{"compound": "V4Si2C", "space_group": "Pbam", "method": "r2SCAN", "G [GPa]": 125, "modulus of elasticity [GPa]": 312, "Poisson's ratio ν": 0.25, "theoretical density [g/cm3]": 5.28, "bulk modulus B [GPa]": 205, "elastic anisotropy index Aᵁ": 0.29}
{"compound": "Ti8C4O3", "space_group": "C2/m", "method": "r2SCAN", "G [GPa]": 143, "modulus of elasticity [GPa]": 354, "Poisson's ratio ν": 0.24, "theoretical density [g/cm3]": 5.03, "bulk modulus B [GPa]": 223, "elastic anisotropy index Aᵁ": 0.04}
{"compound": "EuFe4Sb12", "space_group": "Im-3", "method": "r2SCAN", "G [GPa]": 56.5, "modulus of elasticity [GPa]": 135, "Poisson's ratio ν": 0.19, "theoretical density [g/cm3]": 7.83, "bulk modulus B [GPa]": 73.4, "elastic anisotropy index Aᵁ": 0.32}
{"compound": "HfSc4N5", "space_group": "Immm", "method": "r2SCAN", "G [GPa]": 179, "modulus of elasticity [GPa]": 424, "Poisson's ratio ν": 0.19, "theoretical density [g/cm3]": 6.25, "bulk modulus B [GPa]": 226, "elastic anisotropy index Aᵁ": 0.00}
{"compound": "C11H9F2NO2", "space_group": "P-1", "method": "r2SCAN+rVV10", "G [GPa]": 6.2, "modulus of elasticity [GPa]": 16.1, "Poisson's ratio ν": 0.30, "theoretical density [g/cm3]": 1.61, "bulk modulus B [GPa]": 12.0, "elastic anisotropy index Aᵁ": 5.1}
{"compound": "SnAg3", "space_group": "I4/mmm", "method": "r2SCAN", "G [GPa]": 22.3, "modulus of elasticity [GPa]": 61.6, "Poisson's ratio ν": 0.38, "theoretical density [g/cm3]": 9.73, "bulk modulus B [GPa]": 87.3, "elastic anisotropy index Aᵁ": 0.97, "measured": "SnAg3 (Cu3Ti type (oP8), Pmmn): density 9.93 g/cm³; SnAg3 (Pmmn): Young's modulus 75 GPa (nanoindentation)"}
{"compound": "SrPdAuAs2", "space_group": "P4/nmm", "method": "r2SCAN", "G [GPa]": 26.6, "modulus of elasticity [GPa]": 72.6, "Poisson's ratio ν": 0.36, "theoretical density [g/cm3]": 8.58, "bulk modulus B [GPa]": 89.1, "elastic anisotropy index Aᵁ": 0.32}
{"compound": "CuSbF6", "space_group": "Fm-3m", "method": "r2SCAN", "G [GPa]": 16.4, "modulus of elasticity [GPa]": 45.2, "Poisson's ratio ν": 0.38, "theoretical density [g/cm3]": 3.79, "bulk modulus B [GPa]": 61.4, "elastic anisotropy index Aᵁ": 1.7}
{"compound": "jadarite LiNaHSiB3O8", "method": "r2SCAN", "G [GPa]": 37.7, "modulus of elasticity [GPa]": 92.8, "Poisson's ratio ν": 0.23, "theoretical density [g/cm3]": 2.47, "bulk modulus B [GPa]": 56.9, "elastic anisotropy index Aᵁ": 0.87}
{"compound": "VCo2S3", "space_group": "P21/m", "method": "r2SCAN+rVV10", "G [GPa]": 26.4, "modulus of elasticity [GPa]": 64.5, "Poisson's ratio ν": 0.22, "theoretical density [g/cm3]": 4.34, "bulk modulus B [GPa]": 30.1, "elastic anisotropy index Aᵁ": 5.9}
{"compound": "CuLaSi", "space_group": "I41md", "method": "r2SCAN", "G [GPa]": 40.3, "modulus of elasticity [GPa]": 105, "Poisson's ratio ν": 0.30, "theoretical density [g/cm3]": 5.97, "bulk modulus B [GPa]": 85.8, "elastic anisotropy index Aᵁ": 0.03}
{"compound": "Rh3NiTi8", "space_group": "P4/mmm", "method": "r2SCAN", "G [GPa]": 83.5, "modulus of elasticity [GPa]": 215, "Poisson's ratio ν": 0.29, "theoretical density [g/cm3]": 6.91, "bulk modulus B [GPa]": 167, "elastic anisotropy index Aᵁ": 0.13}
{"compound": "AgZn3F8", "space_group": "Cm", "method": "r2SCAN", "G [GPa]": 18.2, "modulus of elasticity [GPa]": 48.0, "Poisson's ratio ν": 0.32, "theoretical density [g/cm3]": 4.74, "bulk modulus B [GPa]": 42.6, "elastic anisotropy index Aᵁ": 2.7}
{"compound": "HfInAgS4", "space_group": "Imma", "method": "r2SCAN", "G [GPa]": 22.8, "modulus of elasticity [GPa]": 61.9, "Poisson's ratio ν": 0.36, "theoretical density [g/cm3]": 5.59, "bulk modulus B [GPa]": 73.2, "elastic anisotropy index Aᵁ": 1.2}
{"compound": "Mg5VO6", "space_group": "C2/m", "method": "r2SCAN+U", "G [GPa]": 129, "modulus of elasticity [GPa]": 309, "Poisson's ratio ν": 0.20, "theoretical density [g/cm3]": 3.93, "bulk modulus B [GPa]": 170, "elastic anisotropy index Aᵁ": 0.02}
{"compound": "Fe3Si", "space_group": "Pm-3m", "method": "r2SCAN", "G [GPa]": 79.5, "modulus of elasticity [GPa]": 206, "Poisson's ratio ν": 0.30, "theoretical density [g/cm3]": 6.98, "bulk modulus B [GPa]": 169, "elastic anisotropy index Aᵁ": 2.2, "measured": "Fe3Si (Fm-3m): shear modulus 88 GPa (experimental value quoted from Rausch and Kayser), Young's modulus 203.07 GPa; Fe3Si (cubic, Fm-3m): density 7.23 g/cm³"}
{"compound": "La5RuGa2", "space_group": "Pbam", "method": "r2SCAN", "G [GPa]": 17.0, "modulus of elasticity [GPa]": 45.5, "Poisson's ratio ν": 0.34, "theoretical density [g/cm3]": 6.60, "bulk modulus B [GPa]": 45.9, "elastic anisotropy index Aᵁ": 0.39}
{"compound": "SrI2O6", "space_group": "P-1", "method": "r2SCAN", "G [GPa]": 22.5, "modulus of elasticity [GPa]": 56.3, "Poisson's ratio ν": 0.25, "theoretical density [g/cm3]": 5.00, "bulk modulus B [GPa]": 37.6, "elastic anisotropy index Aᵁ": 0.33, "measured": "density 5.045 g/cm³ (288 K)"}
{"compound": "Zr5TiIn3", "space_group": "P63/mcm", "method": "r2SCAN", "G [GPa]": 51.2, "modulus of elasticity [GPa]": 132, "Poisson's ratio ν": 0.29, "theoretical density [g/cm3]": 7.13, "bulk modulus B [GPa]": 103, "elastic anisotropy index Aᵁ": 0.33}
{"compound": "AgCu4Tm", "space_group": "F-43m", "method": "r2SCAN", "G [GPa]": 44.9, "modulus of elasticity [GPa]": 120, "Poisson's ratio ν": 0.34, "theoretical density [g/cm3]": 10.2, "bulk modulus B [GPa]": 124, "elastic anisotropy index Aᵁ": 0.00}
{"compound": "Pt2BaAs", "space_group": "I-42d", "method": "r2SCAN+rVV10", "G [GPa]": 17.9, "modulus of elasticity [GPa]": 50.1, "Poisson's ratio ν": 0.40, "theoretical density [g/cm3]": 9.21, "bulk modulus B [GPa]": 74.5, "elastic anisotropy index Aᵁ": 3.7}
{"compound": "Cu4P3Se4", "space_group": "P-1", "method": "r2SCAN", "G [GPa]": 24.1, "modulus of elasticity [GPa]": 60.5, "Poisson's ratio ν": 0.25, "theoretical density [g/cm3]": 4.98, "bulk modulus B [GPa]": 39.4, "elastic anisotropy index Aᵁ": 0.93}
{"compound": "Pd12Mn3Ge", "space_group": "P4/mmm", "method": "r2SCAN", "G [GPa]": 50.3, "modulus of elasticity [GPa]": 137, "Poisson's ratio ν": 0.36, "theoretical density [g/cm3]": 10.6, "bulk modulus B [GPa]": 165, "elastic anisotropy index Aᵁ": 1.6}
{"compound": "Zr2Pd2AlSb", "space_group": "I-42d", "method": "r2SCAN", "G [GPa]": 59.9, "modulus of elasticity [GPa]": 155, "Poisson's ratio ν": 0.30, "theoretical density [g/cm3]": 7.30, "bulk modulus B [GPa]": 128, "elastic anisotropy index Aᵁ": 0.11}